Computed values

Compound  Symmetry  System  Method  Remark  Result  lab value
TiPdSi2  Pmc21  (010) surface, 14.3 Å film  DFT-PBEsol  -  density of states within about 0.2 eV of the Fermi energy 0.584 states/eV per atom  -
perovskite sodium antimonate (100)  Pnma  5.5 Å thick layer  HSE06@PBE  -  calculated band gap 3.0 eV  bulk NaSbO3 (ilmenite, R-3): band gap 3.6 eV
Ti5Nb  P6/mmm  scandium replacing titanium (14-fold site), sublattice concentration 1/30  DFT-r2SCAN  -  ΔE_sub 0.2 eV  -
SiPb (11-20)  P63mc  4.4 Å thick layer  DFT (LDA)  -  calculated band gap 0.4 eV  -
NiCr2Se4  Fd-3m  -  DFT-PBE  doubtful  a-axis length 10.30 angstrom; D_calc 5.817 g/cc; mean NN distance 2.384 angstrom; average distance between Ni and its 4 nearest neighbours 2.331 angstrom  -
cubic indium(III) nitride (110)  -  10.6 Å thick layer  DFT-PBE  -  electron affinity (EA) 4.7 eV  InN (P63mc): electron affinity 5.8 eV
iron palladium (10-10)  P63/mmc  7.0 Å thick layer  DFT-PBEsol  -  mean NN distance 2.559 angstrom; slab thickness d between the centres of the outermost atoms 5.686 angstrom; minimum distance between any two atoms 2.474 angstrom  -
rhombohedral LaAlO3  R-3c  (11-20) surface, 10.7 Å film  r²SCAN+D4  -  electron affinity (EA) 2.2 eV  -
BiBr3  P-31m  sheet, 1 layer  PBE+D3  -  direction-averaged hole mass m_h (harmonic mean) 2.121 m_0  -
thallium metavanadate (010)  Pbcm  21.9 Å thick layer  DFT-PBEsol  -  calculated minimum vertical band gap 2.671 eV  -
delafossite AgInO2  R-3m  neutral F interstitial, 28-atom cell, from the pure elements  DFT-PBE  -  defect formation enthalpy ΔH_f -1.1 eV  -
Nb3B2  P4/mbm  -  DFT-PBEsol  -  density of states within about 0.2 eV of the Fermi energy 0.271 states/eV per atom  -
BaSr2O3 (10-10)  P-3m1  9.6 Å thick layer  DFT-PBE  doubtful: it includes the strain energy of another functional's geometry  surface energy σ 1.3 J/m2  -
BaMgC2O6 (11-20)  R-3m  10.1 Å thick layer  r²SCAN+D4  doubtful: it includes the strain energy of another functional's geometry  surface energy σ 1.0 J/m2  -
CdCl2-type cobalt dichloride  -  two-dimensional (2D) nanosheet, 5-layer  r²SCAN+rVV10  -  cleaving energy 0.2 J/m2  -
ordered Sb2Se0.5Te2.5  P2/m  two-dimensional (2D) nanosheet, 1L nanosheet  PBE+D3(BJ)  -  calculated band gap 0.6 eV  -
CrB-type SrSi  Cmcm  (100) surface, 9.6 Å film  PBE+D3(BJ)  -  vacuum work function 3.2 eV  -
Bi2ScSbSe2Te4  Pm  -  SevenNet-0+D3(BJ) (machine-learned potential)  without LO-TO splitting  highest optical phonon frequency at Γ 188 cm⁻¹  -
Ga2AlAs3 (11-20)  P3m1  4.1 Å thick layer  HSE06@PBE  -  electron affinity (EA) 3.4 eV  -
ordered Hf0.25Zr0.75N  Pmmm  oxygen replacing nitrogen (site 3 of 3), sublattice concentration 1/16  DFT-PBE  -  ΔE_sub -1.4 eV  -
Al5Ga3Te3Se3S2  Pm  -  r²SCAN+D3(BJ)  -  average distance between Ga and its 4 nearest neighbours 2.535 angstrom; average distance between Al and its 4 nearest neighbours 2.480 angstrom  -
IrCo2Ag  Pmmm  (110) surface, 8.5 Å film  DFT-PBE  -  density of states within about 0.2 eV of the Fermi energy 1.254 states/eV per atom; spin polarization around the Fermi energy -41.00 %; largest local magnetic moment (spin contribution) 1.738 Bohr magnetons  -
TiMoW2Fe8  P3m1  -  DFT (LDA)  -  density of states within about 0.4 eV of the Fermi energy 1.376 states/eV per atom; energy relative to the composition-weighted average of TiMo3Fe8 and TiW3Fe8 in their P3m1 forms -1.200 meV/atom  -
ferroelectric LN (11-20)  -  7.7 Å thick layer  vdW-DF-cx  -  ionization potential (IP) 7.1 eV  -
CdZn2S3 (100)  I-4m2  3.9 Å thick layer  DFT-PBE  -  ionization potential (IP) 6.0 eV  -
cubic SrTiO3  Pm-3m  -  rigid-ion Morse (force field)  -  arithmetic mean of the Voigt and Reuss shear moduli 96.33 GPa; Young's modulus E in the Hill approximation 242.9 GPa; elastic tensor component C11 255.2 GPa; elastic tensor component C12 125.9 GPa; elastic tensor component C44 125.9 GPa  shear modulus 117 GPa (perovskite, isotropic aggregate), Young's modulus 267 GPa, C11 315.6 GPa (cubic, single crystal, 298 K), C12 102 GPa (cubic perovskite, single crystal, 300 K, resonant ultrasound spectroscopy), C44 121.5 GPa (cubic, single crystal, 298 K, adiabatic)
CoPdSi2 (100)  P21  13.8 Å thick layer  DFT-PBE  -  density of states within about 0.2 eV of the Fermi energy 0.502 states/eV per atom  -
Hf5C2N3  R-3m  -  PET-OMAD-S (machine-learned potential)  -  minimum optical phonon frequency ω_min at the Γ point (imaginary modes negative) 78.12 cm⁻¹  -
NiAl4  R-3m  neutral aluminum interstitial, simulation box of 35 atoms  DFT-PBE  -  largest displacement of a host atom 2.447 angstrom  -
scandium(III) telluride  R-3m  two-dimensional (2D) nanosheet, 2-layer  PBE+D3(BJ)  -  mean NN distance 2.861 angstrom; thickness excluding van der Waals radii 16.86 angstrom; mean interlayer distance 9.961 angstrom  -
InGaAlAs3 (11-20)  P3m1  8.3 Å thick layer  SevenNet-0 (machine-learned potential)  -  surface energy σ 0.5 J/m2  -
Nb2Mo3 (100)  C2/m  6.5 Å thick layer  DFT-PBEsol  -  density of states within about 0.2 eV of the Fermi energy 1.171 states/eV per atom  -